First-principles data

Task: estimate the SevenNet-0 (machine-learned potential) result for Hf3Ru3GeSi2 (P-62m).
Answer: bulk modulus 188 GPa

Q: What does PET-MAD-S 1.6 (machine-learned potential) give for Nb6CuP2 (P-62m)?
A: The bulk modulus is 190 GPa.

Task: estimate the rigid-ion Morse (force field) result for SrCaSn$_4$O$_{10}$ (#1).
Answer: bulk modulus 137 GPa

Task: estimate the r2SCAN result for B2 plutonium telluride (remark: doubtful).
Answer: bulk modulus 61 GPa
Experiment gives PuTe (Fm-3m) a bulk modulus of 34 GPa (high-pressure X-ray diffraction).

Task: estimate the PET-OMat-S (machine-learned potential) result for In7P6Sb (R3m).
Answer: bulk modulus 53 GPa

Task: estimate the PET-OMAD-S (machine-learned potential) result for Al$_3$Sb$_2$Se (#71) (with the lattice vectors of Sc$_3$Sb$_2$Se).
Answer: bulk modulus 43 GPa

Task: estimate the SevenNet-l3i5 (machine-learned potential) result for IrAgCoCu (#156).
Answer: bulk modulus 175 GPa

Task: estimate the MACE-MPA-0+D3(BJ) (machine-learned potential) result for CaTiSiGeO$_7$ (#1).
Answer: bulk modulus 140 GPa